Computed values

With HSE06+D3(BJ), we obtain for HfPt$_3$S$_8$ (space group #164) ((0001) plane strained biaxially by -3%) a cell volume per atom of 17.8 A^3/atom.

With r2SCAN meta-GGA, we obtain for ordered BaS$_{0.25}$Se$_{0.75}$ (space group #123) a cell volume per atom of 35.8 A^3/atom.

Calculations on ScReNi$_4$ (space group #216) with DFT (PBEsol) yield a cell volume per atom of 12.3 A^3/atom.

Calculations on RhNiSi2 (space group P4mm) with AM05 yield a cell volume per atom of 12.2 A^3/atom.

Calculations on SrO (space group #194) (P63/mmc starting geometry) with r²SCAN0 yield a cell volume per atom of 20.1 A^3/atom. When SrO (Fm-3m) is measured, the volume is 17.01 Å³/atom (diffraction).

Calculations on zinc-blende ZnSe (space group F-43m) with Stillinger-Weber (force field) yield a cell volume per atom of 22.8 A^3/atom. In experiments on it, the volume is 22.76 Å³/atom (diffraction).

With DFT (PBEsol), we obtain for chalcostibite CuSbS$_2$ (uniaxially strained by +1.2% along [100]) a cell volume per atom of 20.1 A^3/atom. Experiment gives unstrained CuSbS2 (Pnma) a volume of 20.70 Å³/atom (diffraction).

With r2SCAN meta-GGA, we obtain for ordered Hg$_{0.5}$Zn$_{0.5}$S (space group #122) a cell volume per atom of 22.5 A^3/atom.

Calculations on hexagonal close-packed Al (uniaxially strained by +0.8% along [0001]) with EAM (force field) yield a cell volume per atom of 17.1 A^3/atom. Experiment gives unstrained Al (Fm-3m) a volume of 16.60 Å³/atom (diffraction).

With DFT (PBEsol), we obtain for In$_4$Ga$_2$P$_3$As$_3$ (space group #156) (at 3 GPa) a cell volume per atom of 23.9 A^3/atom.

With HSE06 hybrid DFT, we obtain for ZnInGaS4 (space group I-4) a cell volume per atom of 22.7 A^3/atom.

Calculations on Cd3Mg2Se5 (space group R3m) with r2SCAN meta-GGA yield a cell volume per atom of 27.8 A^3/atom.

Calculations on LiCa$_2$NSe (space group #123) with PBEsol+D3 yield a cell volume per atom of 17.8 A^3/atom.

With MACE-MPA-0 (machine-learned potential), we obtain for Ba$_2$MgAs$_2$ (space group #36) a cell volume per atom of 33.3 A^3/atom.

With r²SCAN+SOC, we obtain for Ag$_3$Al$_5$ (space group #38) a cell volume per atom of 16.4 A^3/atom.

Calculations on ZrTiNbPd (space group #35) with r2SCAN meta-GGA yield a cell volume per atom of 17.9 A^3/atom.

With r2SCAN meta-GGA, we obtain for Sc$_2$MgSe$_4$ (space group #160) a cell volume per atom of 26.3 A^3/atom.

With mBEEF, we obtain for ScPt$_2$Ga (space group #194) a cell volume per atom of 16.7 A^3/atom.

With HSE12+SOC, we obtain for Mg$_4$ZnGa (space group #123) a cell volume per atom of 20.1 A^3/atom.

With optB88-vdW, we obtain for HfPtSe2Te2 (space group C2/m) a cell volume per atom of 26.5 A^3/atom.

Calculations on Ba2Ag2S2Se (space group C2/m) (+1.5% biaxial strain in the (001) plane) with N12 yield a cell volume per atom of 28.8 A^3/atom.

With DFT (PBEsol), we obtain for Na$_2$CaMgAs$_2$ (space group #115) a cell volume per atom of 25.7 A^3/atom.

Calculations on Mo$_3$Rh$_2$Co (space group #187) (at 8 GPa) with mBEEF yield a cell volume per atom of 13.4 A^3/atom.

With HSE06 hybrid DFT, we obtain for AlB5P5As (space group Pm) a cell volume per atom of 13.2 A^3/atom.

Calculations on Ba$_3$CoN$_2$O (space group #123) with SevenNet-0 (machine-learned potential) yield a cell volume per atom of 22.0 A^3/atom.

With SevenNet-l3i5 (machine-learned potential), we obtain for NbMoGe$_2$Si$_2$ (space group #38) a cell volume per atom of 14.9 A^3/atom.

Calculations on Cd$_4$Zn$_3$S$_5$Te$_2$ (space group #160) (at 3 GPa) with HSE06 hybrid DFT yield a cell volume per atom of 24.3 A^3/atom.

With PET-OMAD-S (machine-learned potential), we obtain for Ge2N2O (space group Cmc21) a cell volume per atom of 13.8 A^3/atom. In experiments on it, the volume is 13.68 Å³/atom (diffraction).

Calculations on PbCd$_5$Te$_6$ (space group #146) with DFT (PBEsol) yield a cell volume per atom of 35.9 A^3/atom.

With PET-OMat-S (machine-learned potential), we obtain for monoclinic ZrO$_2$ (space group #14) (uniaxially strained by -2.4% along [010]) a cell volume per atom of 11.9 A^3/atom. Experiment gives unstrained ZrO2 (P21/c) a volume of 11.74 Å³/atom (diffraction).

With vdW-DF2, we obtain for TiSiTa2C4 (space group P2/m) a cell volume per atom of 11.0 A^3/atom.

With PET-MAD-S 1.6 (machine-learned potential), we obtain for ordered CaS$_{0.5}$Se$_{0.5}$ (space group #160) a cell volume per atom of 24.9 A^3/atom.